Compound & Space group & Case & experimental value & Method & Remark & Result \\
\hline
Mn2BiTiO6 & R3, #146 & - & - & GGA-PBE & - & density of states within about 0.2 eV of the Fermi energy 0.405 states/eV per atom; electron spin polarization in an energy window around E_F -100 %; maximum site-projected spin moment 4.627 Bohr magnetons \\
VWS4 & - & 2D sheet, in the unit cell of WMoS4 & - & GGA-PBE & - & density of states within about 0.2 eV of the Fermi energy 0.498 states/eV per atom \\
Co3BeO4 & I-42m, #121 & - & - & AM05 & not the ground state & density of states within about 0.2 eV of the Fermi energy 0.983 states/eV per atom; electron spin polarization in an energy window around E_F -56.93 %; maximum site-projected spin moment 2.322 Bohr magnetons \\
NiCoSi2 & P21, #4 & +2% axial strain in the [001] direction & - & DFT-LDA & - & density of states within about 0.2 eV of the Fermi energy 0.409 states/eV per atom; energy relative to the unstrained structure 2.771 meV atom⁻¹; uniaxial stress σ (positive in tension) 4.252 GPa \\
TiBiO3 & Pm-3m, #221 & - & - & r²SCAN & - & density of states within about 0.2 eV of the Fermi energy 0.463 states/eV per atom \\
CuCl2 & Pnnm & -3% biaxial strain in the (010) plane & unstrained CuCl2 (monoclinic layered, C2/m): ordered moment 0.5 μB (for Cu, 2 K, neutron powder diffraction) & rev-vdW-DF2 & - & density of states within about 0.2 eV of the Fermi energy 0.477 states/eV per atom; electron spin polarization in an energy window around E_F -10.50 %; maximum site-projected spin moment 0.409 Bohr magnetons; energy relative to the unstrained structure 8.739 meV atom⁻¹; mean biaxial stress (tension positive) -1.873 GPa \\
Ta2Hf3 & P3m1, #156 & - & - & r²SCAN & - & density of states within about 0.2 eV of the Fermi energy 1.208 states/eV per atom \\
SnRh2Li & Fm-3m, #225 & - & - & RPBE & - & density of states within about 0.2 eV of the Fermi energy 0.336 states/eV per atom; mean Fermi speed 6.739 10⁵ m/s \\
AlVLa2O6 & P4/mmm, #123 & - & - & r²SCAN & - & density of states within about 0.2 eV of the Fermi energy 0.196 states/eV per atom; electron spin polarization in an energy window around E_F 99.60 % \\
NbWSe4 & - & sheet, +1.5% biaxial strain in its plane & - & GFN1-xTB (tight binding) & - & density of states within about 0.2 eV of the Fermi energy 0.727 states/eV per atom; energy relative to the unstrained structure 3.795 meV atom⁻¹; average in-plane stress (tensile positive) 1.192 N/m \\
Pd2TiLi & Fm-3m, #225 & - & - & GGA-PBEsol & - & density of states within about 0.2 eV of the Fermi energy 0.843 states/eV per atom; mean Fermi speed 3.769 10⁵ m/s \\
Ti3ScC4 & Cmmm, #65 & -1.5% isotropic strain within the (010) plane & - & DFT-LDA & - & density of states within about 0.2 eV of the Fermi energy 0.261 states/eV per atom \\